LaMoN2 (lanthanum molybdenum nitride) in #123 by r2SCAN → atomic volume 14 Å³/atom
GeO2 in Pa-3 by r2SCAN → atomic volume 9 Å³/atom [experiment: GeO2 (P42/mnm): volume 9.22 Å³/atom (diffraction)]
KGaO2 in Pna21 by PBEsol → bulk modulus B 65 GPa
ordered Mg1.75Zn0.25Sn in #215, at the lattice parameters of Mg7ZnGe4 by r2SCAN (remark: without LO-TO splitting) → highest phonon wavenumber at q = 0 (without LO–TO splitting) 349 1/cm